At the MACE-MPA-0 (machine-learned potential) level, Fe3PtNi8 (C2/m) shows a lowest optical phonon at the zone centre (negative if imaginary) of 102.4 cm⁻¹. According to PET-OMat-S (machine-learned potential), HfZr3N4 (C2/m) has a lowest optical phonon at the zone centre (negative if imaginary) of 95.95 cm⁻¹. According to PBE, indium gallium aluminum nitride (InGaAlN₃) (P3m1, trigonal) (at 1.5 GPa) has a volume of 12.6 Å³/atom. According to rVV10, ZnAl2P2I2 (R3m) has a lattice constant a of 3.970 Å, a lattice constant c of 84.67 Å, a density of 3.752 g/cm³, a mean distance to the nearest neighbour of 2.569 Å, a shortest distance from Al to its first shell of neighbours of 2.349 Å and a longest distance from Al to its first shell of neighbours of 2.996 Å. In experiments on Ga0.25Al0.75N (alloy, wurtzite, P63mc), the band gap is 5.25 eV (film, 300 K, deep-UV photoluminescence). At the HSE06@PBE level, ordered Ga₀.₂₅Al₀.₇₅N (P3m1, trigonal) (+1.6% uniaxial strain along [0001], other dimensions held) shows a calculated smallest direct gap of 4.499 eV. According to r2SCAN, ordered CdS₀.₇₅Se₀.₂₅ (Amm2, orthorhombic) has a calculated band gap of 1.23 eV. According to GFN1-xTB (tight binding), InGa3N3As (P3m1) has a volume of 16.3 Å³/atom. At the PBE level, Mg17La2 (P63/mmc) (-1% biaxial strain in the (11-20) plane) shows a strain normal to the (11-20) plane of 0.538 %. As measured, Al2S3 (P61) has a band gap of 4.1 eV. At the PBE0@PBE level, aluminum sulfide (Al₂S₃) (Cc, monoclinic) shows a calculated smallest direct gap of 4.772 eV. According to r2SCAN, Tl₃AsO₃ (R3m, rhombohedral) has a density of 8.307 g/cm³, a mean distance to the nearest neighbour of 2.131 Å, a lattice constant a of 8.805 Å, a lattice constant c of 6.574 Å and a mean distance from the O site to its first shell of neighbours of 1.789 Å. At the PBEsol level, FeCoGa₂ intermetallic (P4/mmm, tetragonal) (-2.4% uniaxial strain along [110]) shows a volume of 11.4 Å³/atom. At the PBE level, WC-type CrC (P-6m2) (-2% biaxial strain in the (0001) plane) shows a density of states within about 0.2 eV of the Fermi level of 0.307 states/eV per atom, a mean Fermi velocity of 3.811 10⁵ m/s, an energy relative to the unstrained cell of 14.43 meV/atom and a mean in-plane stress, positive in tension of -14.51 GPa. According to PBE+D3(BJ), AlB₂As₃ (P3m1, trigonal) has a volume of 16.1 Å³/atom. According to HSE06@PBE, calcium cadmium oxide (Ca₃CdO₄) (Cmmm, orthorhombic) (-1.5% uniaxial strain along [100]) has a calculated smallest direct gap of 4.545 eV. According to PBE, MgAg2In (Fm-3m) (-4.5% uniaxial strain along [111]) has a uniaxial stress, positive in tension of -6.978 GPa. According to r2SCAN, ordered GaP₀.₂₅As₀.₇₅ (R3m, rhombohedral) has a density of 5.023 g/cm³, a mean distance to the nearest neighbour of 2.415 Å, a lattice constant a of 3.968 Å, a lattice constant c of 38.88 Å and a mean distance from the Ga site to its 4 nearest neighbours of 2.430 Å. At the WC level, AuFeC₂O₆ (R3̄, rhombohedral) (remark: not the ground state; doubtful: it includes the strain energy of another functional's geometry) shows a formation energy of -0.98 eV/atom. Experiment gives NaSn2As2 (R-3m) at ambient pressure a = 4.006, c = 27.581 Å (diffraction). At the PBEsol level, NaSn2As2 (R-3m) (at 3 GPa) shows a lattice constant a of 3.943 Å, a lattice constant c of 26.48 Å, a density of 5.732 g/cm³, a mean distance to the nearest neighbour of 2.720 Å, a shortest distance from Na to its first shell of neighbours of 2.963 Å and a longest distance from Na to its first shell of neighbours of 2.963 Å. According to rigid-ion Morse (force field), barium zirconium tin oxide (Ba₃ZrSn₂O₉) (Cmmm, orthorhombic) has a shear modulus (Hill average) of 95.96 GPa, a Young's modulus (Hill average) of 240.4 GPa, a Poisson's ratio (Hill average) of 0.253, a longitudinal speed of sound in a polycrystal of 6.504 km/s, a transverse speed of sound in a polycrystal of 3.742 km/s and an elastic Debye temperature of 509.8 K. At the PBEsol level, AgVS3 (R3c) (remark: doubtful) shows an elastic constant C44 of 14.16 GPa, a Poisson's ratio (Hill average) of 0.372, a longitudinal speed of sound in a polycrystal of 4.689 km/s, a transverse speed of sound in a polycrystal of 2.118 km/s and an elastic Debye temperature of 272.1 K. According to r2SCAN+D3(BJ), lanthanum lutetium sulfide (LaLuS₃) (C2/m, monoclinic) (remark: doubtful: it includes the strain energy of another functional's geometry) has a formation energy of -2.37 eV/atom. According to LDA, sodium gadolinium bromide (Na₃GdBr₆) (R3, rhombohedral) has a largest spin moment on one atom of 6.900 μB. At the PBE level, Li₂NdMnCu intermetallic (P4/nmm, tetragonal) shows a lattice constant a of 3.898 Å and a lattice constant c of 12.49 Å. At the PBE level, ordered Si₀.₁₂₅Ge₀.₈₇₅ (Pmm2, orthorhombic) (+1% biaxial strain in the (001) plane) shows a lattice constant a of 4.079 Å, a lattice constant b of 13.44 Å, a lattice constant c of 6.960 Å, a density of 4.670 g/cm³, a mean distance to the nearest neighbour of 2.473 Å and a shortest distance from Si to its first shell of neighbours of 2.418 Å.